Compound  Symmetry  System  Method  Remark  Result  experiment
Σ19 (116)[1-10] symmetric tilt grain boundary in diamond-cubic Si  -  -  r²SCAN  from thin grains and few k-points, so it can be tenths of an eV off; a lower structure may exist; may depend on the cell's size  computed bandgap 0.84 eV  -
NaCl  Fm-3m, cubic  mode I cleavage on (211), both surfaces Na–Cl terminated, initial interplanar distance 1.14 Å at the cleavage plane  r²SCAN  on a k-mesh that may miss the band edges  computed energy gap E_g with the separation across the cleavage plane rigidly increased by 0.15 Å 5.95 eV; computed energy gap E_g with the separation across the cleavage plane rigidly increased by 0.3 Å 5.83 eV; computed energy gap E_g with the separation across the cleavage plane rigidly increased by 0.45 Å 5.66 eV; computed energy gap E_g with the separation across the cleavage plane rigidly increased by 0.6 Å 5.48 eV; computed energy gap E_g with the separation across the cleavage plane rigidly increased by 0.8 Å 5.22 eV; computed energy gap E_g with the separation across the cleavage plane rigidly increased by 0.85 Å 5.15 eV  -
GaN  P63mc, hexagonal  wurtzite-type, sheared along [-12-10] on (10-11) with the remaining stresses relaxed to zero  HSE06 on r2SCAN geometries  on a coarse k-mesh that may miss the band edges  band-gap energy at the highest point of the r2SCAN stress–strain curve 2.02 eV  -
the Σ17 (223)[1-10] symmetric tilt grain boundary in diamond-cubic Ge  -  -  HSE06  from thin grains and few k-points, so it can be tenths of an eV off; a lower structure may exist; may depend on the cell's size  computed bandgap 0.79 eV; highest filled level measured from the bulk valence band maximum -0.22 eV; lowest empty level relative to the bulk CBM -0.14 eV  -
free-standing monolayer GaTe  -  -  HSE06  -  computed bandgap 2.17 eV  -
the Σ9 (221)[1-10] symmetric tilt grain boundary in diamond-cubic C  -  -  HSE06  from thin grains and few k-points, so it can be tenths of an eV off  computed bandgap 5.51 eV; highest filled level measured from the bulk valence band maximum -0.19 eV; lowest empty level relative to the bulk CBM -0.04 eV  -
AlN  P63mc, hexagonal  ordered alloy with silicon at a site fraction x = 1/8 on the nitrogen sublattice, wurtzite, charge-neutral Al8N7Si supercell, space group P3m1, uniaxial tension along [0001], other stress components relaxed  HSE06 on r2SCAN geometries  on a coarse k-mesh that may miss the band edges  band gap at the r2SCAN peak stress (highest occupied to lowest unoccupied level, zero if the solute adds carriers) 0.00 eV  -
InP  F-43m, cubic  fully relaxed (110)[001] shear deformation  r²SCAN  on a k-mesh that may miss the band edges  computed bandgap under a shear strain of 17.5% 0.17 eV; computed bandgap under a shear strain of 21% 0.00 eV; computed bandgap under a shear strain of 24.5% 0.00 eV; computed bandgap under a shear strain of 26.2% 0.00 eV; computed bandgap under a shear strain of 27.1% 0.00 eV; computed bandgap under a shear strain of 28% 0.00 eV  -
Al2O3  R-3c, rhombohedral  mode I cleavage on (11-20), corundum structure, cleaved between layers 0.54 Å apart, both surfaces O-terminated  r²SCAN  on a k-mesh that may miss the band edges  computed E_g in the large-separation limit of rigid cleavage 2.50 eV  -
SiO2  P3121, trigonal  α-quartz structure, uniaxial strain perpendicular to the (0001) plane, in-plane lattice parameters fixed  r²SCAN  on a k-mesh that may miss the band edges  computed band gap at 30% tensile strain 3.30 eV; computed band gap at 33% tensile strain 2.80 eV; computed band gap at 36% tensile strain 2.28 eV; computed band gap at 39% tensile strain 1.77 eV; computed band gap at 40.5% tensile strain 1.52 eV; computed band gap at 42% tensile strain 1.32 eV  -
TiO2  P42/mnm, tetragonal  mode I cleavage on (100), rutile phase, oxygen termination on both faces, cut through a 0.50 Å interlayer gap  r²SCAN  on a k-mesh that may miss the band edges  computed E_g in the large-separation limit of rigid cleavage 2.34 eV  -
GaAs  F-43m, cubic  fully relaxed (001)[100] shear deformation  HSE06 on r2SCAN geometries  on a coarse k-mesh that may miss the band edges  band-gap energy at the highest point of the r2SCAN stress–strain curve 0.00 eV  -
Σ19 (116)[1-10] symmetric tilt grain boundary in rock-salt MgO  -  -  PBEsol  from thin grains and few k-points, so it can be tenths of an eV off  computed bandgap 2.58 eV  -
SiC  F-43m, cubic  fully relaxed (111)[11-2] shear deformation  HSE06 on r2SCAN geometries  on a coarse k-mesh that may miss the band edges  band-gap energy at the highest point of the r2SCAN stress–strain curve 0.00 eV  -
ZnO  P63mc, hexagonal  wurtzite-type, sheared along [0001] on (10-10) with the remaining stresses relaxed to zero  HSE06 on r2SCAN geometries  past the first instability in r2SCAN; on a coarse k-mesh that may miss the band edges  band-gap energy at the highest point of the r2SCAN stress–strain curve 2.13 eV  -
NiSi  Pnma  free-standing 0.43 nm diameter [010] nanowire, 4 atoms per repeat, as Ni2Si2  PBEsol on rescaled r2SCAN geometries  -  computed band gap 0.28 eV  undoped NiSi (Pnma): band gap = 0 eV (a metal, no gap)
TiSi2  Fddd  free-standing 0.79 nm diameter [001] nanowire, with a the shortest axis and c the longest, 30 atoms per repeat, as Ti10Si20  r²SCAN  partly reconstructed from the ideal cut  computed band gap 0.15 eV  undoped TiSi2 (Fddd): band gap = 0 eV (a metal, no gap)
BN  P63/mmc  cleavage on the (0001) plane, layered hexagonal structure, cut between atomic planes 3.26 Å apart, with B and N outermost on both sides  r2SCAN+rVV10  on a k-mesh that may miss the band edges  computed E_g in the large-separation limit of rigid cleavage 4.88 eV  -
Ga2O3  C2/m  β-gallia-type structure, axes b < c < a, β = 104°, in uniaxial strain normal to (100), lateral lattice held  r²SCAN  on a k-mesh that may miss the band edges  computed band gap at 0% tensile strain 2.96 eV; computed band gap at 1.2% tensile strain 2.86 eV; computed band gap at 3% tensile strain 2.70 eV; computed band gap at 6% tensile strain 2.43 eV; computed band gap at 7.5% tensile strain 2.32 eV  -
(111) twin boundary in m-HfO2  -  -  PBEsol  from thin grains and few k-points, so it can be tenths of an eV off; the two grains' band edges are offset, which narrows the gap  computed bandgap 3.74 eV  -
Sb2Te3  R-3m  cleavage on the (0001) plane, tetradymite structure, cut between atomic planes 2.98 Å apart, with Te outermost on both sides  r2SCAN+rVV10  on a k-mesh that may miss the band edges  computed energy gap E_g with the separation across the cleavage plane rigidly increased by 1.05 Å 0.50 eV; computed energy gap E_g with the separation across the cleavage plane rigidly increased by 1.4 Å 0.52 eV; computed energy gap E_g with the separation across the cleavage plane rigidly increased by 1.9 Å 0.54 eV; computed energy gap E_g with the separation across the cleavage plane rigidly increased by 2.6 Å 0.56 eV; computed energy gap E_g with the separation across the cleavage plane rigidly increased by 3.6 Å 0.57 eV  -
LiNbO3  R3c, rhombohedral  LiNbO3-type, (01-12)[0-111] shear, other stress components relaxed  HSE06 on r2SCAN geometries  on a coarse k-mesh that may miss the band edges  band-gap energy at the highest point of the r2SCAN stress–strain curve 4.82 eV  -
MoSi2  I4/mmm  free-standing 0.58 nm diameter [110] nanowire, 9 atoms per repeat, as Mo3Si6  PBEsol + non-self-consistent spin-orbit coupling on rescaled r2SCAN geometries  partly reconstructed from the ideal cut  computed band gap 0.19 eV  -
PbTe  Fm-3m  cleavage on the (100) plane, cut between atomic planes 3.27 Å apart, with Pb and Te outermost on both sides  r²SCAN  on a k-mesh that may miss the band edges  computed energy gap E_g with the separation across the cleavage plane rigidly increased by 1.4 Å 1.19 eV; computed energy gap E_g with the separation across the cleavage plane rigidly increased by 1.9 Å 1.16 eV; computed energy gap E_g with the separation across the cleavage plane rigidly increased by 2.6 Å 1.15 eV; computed energy gap E_g with the separation across the cleavage plane rigidly increased by 3.6 Å 1.15 eV  -